Q: What does GLLB-SC give for ordered GaTe0.5Se0.5 [P-6m2, hexagonal] (under 1 GPa pressure)?
A: The calculated band gap is 0.5 eV.
As measured, GaTe0.5Se0.5 (alloy, monoclinic, C2/m) has a band gap of 1.8 eV (nanostructure, photoluminescence).

Q: What does WC give for InAlN2 [R-3m] (+0.5% biaxial strain in the (0001) plane)?
A: The strain energy per atom is 0.711 meV per atom and the mean in-plane stress (negative in compression) is 2.464 GPa.

Task: estimate the PBE result for La2NiS4 [I4/mmm, tetragonal] (uniaxial strain ∥ [001]: -2%).
Answer: magnetic moment 0.1 μ_B/atom

Q: What does PBE give for Hf2SiO [R-3m, rhombohedral]?
A: The average volume per atom is 15 Å^3/atom.

Q: What does PET-OMat-S (machine-learned potential) give for BaTi2HfO6 [R3, rhombohedral] (remark: without LO-TO splitting)?
A: The highest Γ-point phonon frequency is 563 cm-1.

Task: estimate the r2SCAN result for KLaSn2O6 [Pmm2] (remark: without LO-TO splitting).
Answer: highest Γ-point phonon frequency 761 cm-1

Q: What does LDA give for CoMg2 [P-3m1, trigonal]?
A: The magnetic moment is 0.4 μ_B/atom.

Q: What does PBE give for LaLuAl2O6 [I-42m, tetragonal] (uniaxial strain ∥ [001]: +2.4%)?
A: The mh* (harmonic average over directions) is 0.946 m0, the strain energy per atom is 4.839 meV per atom and the uniaxial stress σ (positive in tension) is 6.132 GPa.

Task: estimate the PBEsol result for NbRu [P4/mmm] (+1% uniaxial strain along [110]).
Answer: near-Fermi-level density of states (DOS, window half-width ≈ 0.2 eV) 1.157 states/eV per atom, average electron speed at the Fermi level 4.642 10⁵ m/s, strain energy per atom 0.631 meV per atom and uniaxial stress σ (positive in tension) 1.671 GPa

Q: What does GFN1-xTB (tight binding) give for SnGe3 [P3m1] (-0.5% uniaxial strain along [0001])?
A: The average volume per atom is 26 Å^3/atom.

Q: What does PBEsol give for LuCuPI [P3m1, trigonal]?
A: The cell length a is 4.140 Å, the c lattice constant is 6.743 Å, the density ρ is 6.578 g/cm³ and the mean distance to the closest neighbouring atom is 2.412 Å.

Task: estimate the WC result for CaMgNH [I-4m2, tetragonal] (constrained to the CaMgNF lattice).
Answer: mh* (harmonic average over directions) 1.043 m0

Task: estimate the MACE-MPA-0 (machine-learned potential) result for PbHgS2 [R-3m].
Answer: softest optical mode frequency at q = 0 (negative if unstable) 26.86 cm-1

Task: estimate the LDA result for Ga4P3As [P-4m2].
Answer: average volume per atom 20 Å^3/atom

Q: What does PBEsol give for a sheet of TaS2 (+0.75% biaxial strain in its plane)?
A: The near-Fermi-level density of states (DOS, window half-width ≈ 0.2 eV) is 0.502 states/eV per atom, the strain energy per atom is 1.183 meV per atom and the average in-plane stress (tensile positive) is 0.927 N/m.

Q: What does PBE give for Ru2P [Pnma, orthorhombic] ((001) biaxial strain, ε∥ = +1%, ε⊥ = 0)?
A: The near-Fermi-level density of states (DOS, window half-width ≈ 0.4 eV) is 0.915 states/eV per atom.

Task: estimate the r2SCAN+rVV10 result for SnS [Cmce].
Answer: mh* (harmonic average over directions) 0.227 m0
In the lab, SnS (orthorhombic, Pnma) shows a hole mass of 0.95 m_e (density-of-states).

Task: estimate the PBE result for PtNi3GeSi3 [Pm, monoclinic].
Answer: distance from germanium to the closest atom in its first coordination shell 2.325 Å and distance from germanium to the furthest atom in its first coordination sphere 2.520 Å

Task: estimate the PET-OMat-S (machine-learned potential) result for SrTiNi2As2 [R3m, rhombohedral].
Answer: isotropic shear modulus μ (Hill approximation) 41.62 GPa, polycrystalline Young's modulus (Hill) 106.8 GPa, C11 159.1 GPa, C12 53.69 GPa, C13 51.64 GPa and C33 115.7 GPa

Task: estimate the PBE result for SrMn6B4 [P-3m1, trigonal].
Answer: average volume per atom 13 Å^3/atom

Q: What does PET-OMAD-S (machine-learned potential) give for MgAl2HfO6 [P4/mmm] (at 6 GPa) (remark: without LO-TO splitting)?
A: The highest Γ-point phonon frequency is 917 cm-1.

Task: estimate the SevenNet-0 (machine-learned potential) result for MgSiO3 [Cm, monoclinic] (-0.75% (100) biaxial strain) (remark: doubtful: it relaxed to a cell whose proportions differ from the given one's by over 8%).
Answer: average volume per atom 11 Å^3/atom
Measurements on unstrained MgSiO3 (Pbca) find a volume of 10.41 Å³/atom (diffraction).

Task: estimate the GW (G₀W₀@PBE) result for WMoSe2Te2 [P3m1, trigonal] (remark: doubtful).
Answer: calculated band gap 0.9 eV

Task: estimate the SevenNet-0 (machine-learned potential) result for HfZrGe2O8 [C2/m, monoclinic].
Answer: ΔHf -2.4 eV/atom